Q: What does SCAN give for ordered MgS<sub>0.6</sub>Se<sub>0.2</sub>Te<sub>0.2</sub> in No. 44 (remark: doubtful)?
A: The directional harmonic mean hole mass ⟨1/m<sub>h</sub>*⟩⁻¹ is 0.649 mₑ.

In experiments on TiO2 (I41/amd), the band gap is 3.2 eV (anatase).
Task: estimate the PBE0 result for anatase titania.
Answer: theoretical electronic band gap 4.31 eV

Q: What does PET-OMAD-S (machine-learned potential) give for La<sub>2</sub>CuAl in No. 123 (-0.5% uniaxial strain along [001]) (remark: doubtful: it relaxed to a cell whose proportions differ from the given one's by over 8%)?
A: The cell volume per atom is 24.0 Å3/atom.

Task: estimate the MACE-MPA-0 (machine-learned potential) result for Ga<sub>2</sub>NP in No. 156 (-0.5% biaxial strain in the (0001) plane).
Answer: cell volume per atom 16.0 Å3/atom